First-principles data

| compound | symmetry | system | experiment | method | result |
|---|---|---|---|---|---|
| K₄AgInH₈ | Cmmm | - | - | PET-OMAD-S (machine-learned potential) | shear modulus (Hill average) 5.31 GPa; Young's modulus (Hill average) 13.85 GPa; Poisson's ratio (Hill average) 0.303; longitudinal speed of sound in a polycrystal 2.791 km/s; transverse speed of sound in a polycrystal 1.483 km/s; elastic Debye temperature 184.9 K |
| cubic TlI | - | - | - | r2SCAN+rVV10 | shear modulus (Hill average) 10.32 GPa; Young's modulus (Hill average) 26.93 GPa; energy relative to the Cmcm structure 9.33 meV/atom; Poisson's ratio (Hill average) 0.304; longitudinal speed of sound in a polycrystal 2.220 km/s |
| cubic perovskite CaSnO₃ | - | - | CaSnO3 (Pnma): shear modulus 89.3 GPa (powder, ultrasonic interferometry) | MACE-MPA-0 (machine-learned potential) | shear modulus (Hill average) 83.09 GPa; Young's modulus (Hill average) 210.4 GPa; elastic constant C11 288.9 GPa; elastic constant C12 80.50 GPa; elastic constant C44 71.38 GPa; Poisson's ratio (Hill average) 0.266 |
| RhTa3O8 | P2/m | - | - | MACE-MPA-0 (machine-learned potential) | shear modulus (Hill average) 48.06 GPa; Young's modulus (Hill average) 126.1 GPa |
| Mo2Si5C7 | R3m | - | - | PET-OMAD-S (machine-learned potential) | shear modulus (Hill average) 102.5 GPa; Young's modulus (Hill average) 265.6 GPa; elastic constant C11 375.0 GPa; elastic constant C12 125.8 GPa; elastic constant C13 120.4 GPa; elastic constant C33 479.4 GPa |
| InN | - | - | C12 104 GPa (298 K); InN (P63mc): C11 225 GPa (film, grazing-incidence inelastic x-ray scattering), C13 108 GPa (film, grazing-incidence inelastic x-ray scattering), C33 265 GPa (film, grazing-incidence inelastic x-ray scattering) | GFN1-xTB (tight binding) | shear modulus (Hill average) 28.55 GPa; Young's modulus (Hill average) 76.22 GPa; elastic constant C11 118.7 GPa; elastic constant C12 56.93 GPa; elastic constant C13 52.32 GPa; elastic constant C33 130.8 GPa |
| InGaAlSb₃ | Cm | - | - | PET-OMat-S+D3(BJ) (machine-learned potential) | shear modulus (Hill average) 23.64 GPa; Young's modulus (Hill average) 60.76 GPa |
| InScO₃ | R32 | - | - | SevenNet-0 (machine-learned potential) | shear modulus (Hill average) 59.67 GPa; Young's modulus (Hill average) 159.1 GPa; elastic constant C11 256.9 GPa; elastic constant C12 140.6 GPa; elastic constant C13 111.0 GPa; elastic constant C33 209.9 GPa |
| cubic PbTiO3 | Pm-3m | started as Pm-3m | PbTiO3 (P4mm): Young's modulus 81 GPa (298 K); PbTiO3 (perovskite, P4mm): Poisson's ratio 0.2 (ceramic, approximate); PbTiO3 (P4mm): Debye temperature 337 K (polycrystal, calorimetric, specific heat) | MACE-MPA-0 (machine-learned potential) | shear modulus (Hill average) 89.15 GPa; Young's modulus (Hill average) 228.8 GPa; Poisson's ratio (Hill average) 0.283; longitudinal speed of sound in a polycrystal 6.067 km/s; transverse speed of sound in a polycrystal 3.335 km/s; elastic Debye temperature 476.2 K |
| Sc₅YN₆ | P2/m | - | - | PET-MAD-S 1.6 (machine-learned potential) | shear modulus (Hill average) 155.0 GPa; Young's modulus (Hill average) 362.7 GPa |
| WZ InAs | - | - | InAs (F-43m): shear modulus 28 GPa, Young's modulus 74 GPa | r2SCAN meta-GGA | shear modulus (Hill average) 28.02 GPa; Young's modulus (Hill average) 72.17 GPa; elastic constant C11 97.73 GPa; elastic constant C12 42.07 GPa; elastic constant C13 29.37 GPa; elastic constant C33 112.9 GPa |
| Ga₆P₄AsSb | Cm | - | - | SevenNet-0 (machine-learned potential) | shear modulus (Hill average) 27.78 GPa; Young's modulus (Hill average) 73.17 GPa; Poisson's ratio (Hill average) 0.317; Vickers hardness (empirical estimate) 4.195 GPa; longitudinal speed of sound in a polycrystal 4.767 km/s; transverse speed of sound in a polycrystal 2.468 km/s |
| cubic HfO2 | Fm-3m | - | HfO2 (P21/c): shear modulus 109.2 GPa (powder, sonic resonance at room temperature); HfO2 (monoclinic, P21/c): Young's modulus 246 GPa (ceramic, 298 K); HfO2 (phase not stated): Poisson's ratio 0.2 | GGA-PBEsol | shear modulus (Hill average) 120.7 GPa; Young's modulus (Hill average) 315.4 GPa; energy relative to the Pca21 structure 48.01 meV/atom; Poisson's ratio (Hill average) 0.307; longitudinal speed of sound in a polycrystal 6.260 km/s |
| YPdSb | F4̄3m | at the lattice parameters of YNiSb | - | GGA-PBEsol | shear modulus (Hill average) 64.52 GPa; Young's modulus (Hill average) 170.9 GPa; elastic constant C11 247.9 GPa; elastic constant C12 119.9 GPa; elastic constant C44 64.87 GPa |
| NaCuBr₂ | P4/mmm | - | - | GGA-PBE | shear modulus (Hill average) 12.32 GPa; Young's modulus (Hill average) 32.74 GPa; elastic constant C11 47.60 GPa; elastic constant C12 24.31 GPa; elastic constant C13 23.23 GPa; elastic constant C33 51.15 GPa |
| La4N2Te3 | Pnnm | - | - | SevenNet-l3i5 (machine-learned potential) | shear modulus (Hill average) 22.24 GPa; Young's modulus (Hill average) 57.58 GPa; Poisson's ratio (Hill average) 0.294; longitudinal speed of sound in a polycrystal 3.620 km/s; transverse speed of sound in a polycrystal 1.954 km/s; elastic Debye temperature 207.6 K |